Simulation summary

Calculations on the (0001) surface of Pd6Te (R-3m) with DFT (r2SCAN) yield a work function of 4.70 eV. With HSE06 with spin-orbit coupling where it matters, over all directions, we obtain for chalcopyrite BeSnAs2 a mean electron effective mass of 0.32 m_e. Calculations on rhombohedral Th2Fe17 (R-3m, No. 166) with DFT (r2SCAN) yield a density of 8.75 g/cm³, an energy above competing phases of 13 meV/atom, a cohesive energy of 4.79 eV/atom and a states at Fermi level of 0.63 per eV per atom. With r2SCAN+rVV10, we obtain for orthorhombic BiGaTe (Pnma, No. 62) a formation energy of -0.25 eV/atom. Calculations on trigonal TiVGeC (P-3m1, No. 164) with DFT (r2SCAN) yield a formation energy of -0.71 eV/atom. Calculations on Ti4Ir3 (I4/mmm) with DFT (r2SCAN) yield a density of 12.07 g/cm³, an energy above competing phases of 49 meV/atom, a cohesive energy of 6.56 eV/atom and a states at Fermi level of 0.76 per eV per atom. With HSEsol, we obtain for tetragonal Cu2AlBS4 (I-4, No. 82) an electronic permittivity of 6.19, a lowest optical vibration at Γ of 90 cm⁻¹ and a highest vibration at Γ, with the longitudinal shift of 679 cm⁻¹. With r2SCAN, from the Fermi surface, we obtain for cubic ScGa (Pm-3m, No. 221) a mean plasma frequency of 3.82 eV. With r2SCAN+rVV10, we obtain for 1T-TiSe2 a volume of 22.1 Å³/atom. Measurements on it find a volume of 21.60 Å³/atom (diffraction). Calculations on monoclinic Sr7Pd5 (C2/m, No. 12) with DFT (r2SCAN) yield a net magnetic moment of 0.00 μB/atom. Calculations on monoclinic Ca2P2Se6 (P21/c, No. 14) (temperature: 300, bands: hse06, carriers: electrons, doping: 19) with AMSET without the carriers' screening of phonons (r2SCAN's bands fitted to HSE06's, with spin-orbit coupling) yield a Seebeck coefficient with 10¹⁹ electrons per cm³ at 300 K by AMSET of -403 μV/K, a peak power factor with electrons at 300 K by AMSET of 4.2 μW/(cm K²), a peak power factor with electrons at 300 K by AMSET along the best axis of 6.3 μW/(cm K²), a ratio of the best axis's peak power factor with electrons at 300 K by AMSET to the worst axis's at that doping of 2.6 and a peak figure of merit with electrons at 300 K for an assumed lattice of 0.11. With AMSET without the carriers' screening of phonons (r2SCAN's bands fitted to HSE06's, with spin-orbit coupling), we obtain for rhombohedral CdAlSbTe (R3m, No. 160) a Seebeck coefficient with 10¹⁹ electrons per cm³ at 900 K by AMSET of -226 μV/K and a rate at which polar phonons scatter electrons in the pure crystal at 900 K of 51.1 per ps. With HSE06, of the electrons alone, at long wavelengths, we obtain for monoclinic Ca3V2O8 (C2/m, No. 12) a birefringence of 0.065 and a refractive index of 1.852. Measurements on Ca3V2O8 (R3c) find a refractive index of 1.89 (single crystal). With r2SCAN+rVV10, we obtain for CuMg2GaS4 (Pmn21) a density of 3.16 g/cm³, an energy above competing phases of 50 meV/atom and a cohesive energy of 4.03 eV/atom. Calculations on SrCd2O3 (Cmcm) with DFT (r2SCAN) yield an electronic permittivity by r2SCAN of 4.30. With hybrid DFT (HSE06), we obtain for BeZnGe2As4 (I-42m) (remark: k-mesh untested) a lattice thermal conductivity along a at 300 K by the Boltzmann equation in HSE06 of 32.35 W/(m K), a lattice thermal conductivity along b at 300 K by the Boltzmann equation in HSE06 of 32.35 W/(m K), a lattice thermal conductivity along c at 300 K by the Boltzmann equation in HSE06 of 24.58 W/(m K), a mean lattice thermal conductivity with one isotope of each element at 300 K by the Boltzmann equation in HSE06 of 31.34 W/(m K) and a lattice thermal conductivity in its best direction at 300 K by the Boltzmann equation in HSE06 of 32.35 W/(m K). Calculations on rhombohedral Mg2ScSbO6 (R3, No. 146) with DFT (r2SCAN) yield a density of 4.71 g/cm³, an energy above competing phases of -4 meV/atom and a cohesive energy of 5.45 eV/atom. With DFT (r2SCAN), we obtain for the (010) facet of monoclinic Ga2AlAsSe3 (Cm, No. 8) a surface energy of 0.50 J/m2. Calculations on orthorhombic Sc2SiS (Cmcm, No. 63) with r2SCAN+rVV10 yield a formation energy of -1.53 eV/atom. With r2SCAN+U, we obtain for FeCrTeO6 (P42nm) a largest atomic moment of 4.01 μB, a magnetisation of 0.24 T and a lead of parallel spins over the best other order of -44 meV per magnetic atom. Calculations on orthorhombic CsTlTe5 (Cmcm, No. 63) with AMSET without the carriers' screening of phonons (r2SCAN's bands fitted to HSE06's, with spin-orbit coupling) yield a mobility of electrons at 600 K by AMSET of 18 cm²/(V s), a peak power factor with electrons at 600 K by AMSET of 17.1 μW/(cm K²), a Seebeck coefficient with 10¹⁹ electrons per cm³ at 600 K by AMSET of -404 μV/K, a peak figure of merit with electrons at 600 K for an assumed lattice of 0.62, a mobility of electrons at 600 K by AMSET along the second-best axis of 17 cm²/(V s) and a rate at which polar phonons scatter electrons in the pure crystal at 600 K of 192.1 per ps. With r2SCAN+U, we obtain for SrLaFeSnO6 (P21) a largest longitudinal piezoelectric stress coefficient of 0.56 C/m², a largest longitudinal piezoelectric strain coefficient of 2.2 pC/N, a largest piezoelectric shear coefficient of 3.0 pC/N, a hydrostatic piezoelectric coefficient of 2.4 pC/N, a least principal strain coefficient in a field along the polar axis of -0.8 pC/N and a largest transverse coefficient e31,f of a clamped film of 0.39 C/m². Calculations on Y2MnFeO6 (P21/c) with derived from displacements and Berry phases for the dielectric response (r2SCAN+U) yield a mean frequency of the polar vibrations of 225 cm⁻¹. With DFT (LDA), we obtain for U2Co2In (P4/mbm) a net magnetic moment of 0.00 μB/atom. With DFT (r2SCAN), we obtain for the (100) facet of forsterite (Mg2SiO4) (Pnma, No. 62) an ionization energy of 5.84 eV. Calculations on monoclinic Pd6Ag3Te (P21/m, No. 11) with Boltzmann equation in r2SCAN yield a share of the lattice thermal conductivity that is tunnelling between modes in r2SCAN at 300 K of 34.81 % and a mean width of the phonons, as a share of their frequency, in r2SCAN at 300 K of 3.8 %. With r2SCAN+U with independent particles and HSE06's gap, at long wavelengths, we obtain for MnPdTeO6 (P-31c) (gap: HSE06, wavelength: 589, thickness: 200) a long-wave refractive index by independent particles of 2.46 and a long-wave birefringence by independent particles of 0.247. With hybrid DFT (HSE06), we obtain for monoclinic GeSi2S6 (C2/c, No. 15) a volume of 23.2 Å³/atom. With DFT (r2SCAN), we obtain for the (111) facet of tetragonal Ni3RhAl4 (P4/mmm, No. 123) (spin-unpolarized) a surface energy of 2.01 J/m2. With anisotropic Eliashberg theory in r2SCAN, we obtain for triclinic Ca4RhIn (P-1, No. 2) (spin-orbit: if heavy) a superconducting temperature by anisotropic Eliashberg theory in r2SCAN, with any correction for spin-orbit coupling of 0.0 K. With r2SCAN+D4, we obtain for TiOBr (Pmmn) a bulk modulus of 37 GPa. Experimentally, it has a bulk modulus of 33.7 GPa (orthorhombic layered oxyhalide, ambient-pressure phase, 300 K, synchrotron x-ray powder diffraction). Calculations on trigonal Na2Pt(OH)6 (P-3, No. 147) with r2SCAN+rVV10 (remark: without LO-TO splitting) yield a highest zone-center phonon frequency of 3539 cm-1.